Computed values

rev-vdW-DF2 run on RuP [Pnma] (remark: has imaginary modes) finished: volume per atom = 13.5 Å³ per atom
rev-vdW-DF2 run on P3Ti4 [No. 220] finished: volume per atom = 14.5 Å³ per atom; vs lab value: volume = 14.65 Å³/atom (diffraction)
rev-vdW-DF2 run on tungsten dioxydichloride [No. 26] (remark: has imaginary modes) finished: volume per atom = 24.0 Å³ per atom
rev-vdW-DF2 run on heptascandium decachloride [No. 12] (remark: has imaginary modes; open d shells are described poorly without a U) finished: volume per atom = 23.5 Å³ per atom; vs lab value: volume = 23.71 Å³/atom (diffraction)
rev-vdW-DF2 run on L12 Pt3Zn [No. 221] finished: volume per atom = 15.0 Å³ per atom; vs lab value: volume = 14.75 Å³/atom (diffraction)
rev-vdW-DF2 run on B2 nickel monoaluminide finished: volume per atom = 11.9 Å³ per atom; vs lab value: volume = 11.96 Å³/atom (diffraction)
rev-vdW-DF2 run on zinc-blende cobalt mononitride (remark: has imaginary modes) finished: volume per atom = 9.5 Å³ per atom
rev-vdW-DF2 run on B2 ruthenium monosilicide finished: volume per atom = 12.6 Å³ per atom
rev-vdW-DF2 run on MoI4 [Cmc21] (remark: open d shells are described poorly without a U) finished: volume per atom = 34.4 Å³ per atom
rev-vdW-DF2 run on aluminum trichloride [No. 12] finished: volume per atom = 22.4 Å³ per atom; vs lab value: volume = 22.09 Å³/atom (diffraction)
rev-vdW-DF2 run on vanadium trichloride [No. 148] (remark: has imaginary modes; open d shells are described poorly without a U) finished: volume per atom = 22.2 Å³ per atom; vs lab value: volume = 22.62 Å³/atom (diffraction)
rev-vdW-DF2 run on tetragonal dimolybdenum boride [No. 140] finished: volume per atom = 12.2 Å³ per atom; vs lab value: volume = 12.15 Å³/atom (diffraction)
rev-vdW-DF2 run on zirconium(IV) iodide [No. 15] (remark: has imaginary modes) finished: volume per atom = 40.8 Å³ per atom
rev-vdW-DF2 run on WC-type ruthenium monoboride finished: volume per atom = 10.1 Å³ per atom
rev-vdW-DF2 run on zinc diiodide [No. 142] finished: volume per atom = 37.4 Å³ per atom
rev-vdW-DF2 run on rhodium(III) fluoride [No. 167] finished: volume per atom = 11.8 Å³ per atom; vs lab value: volume = 11.64 Å³/atom (diffraction)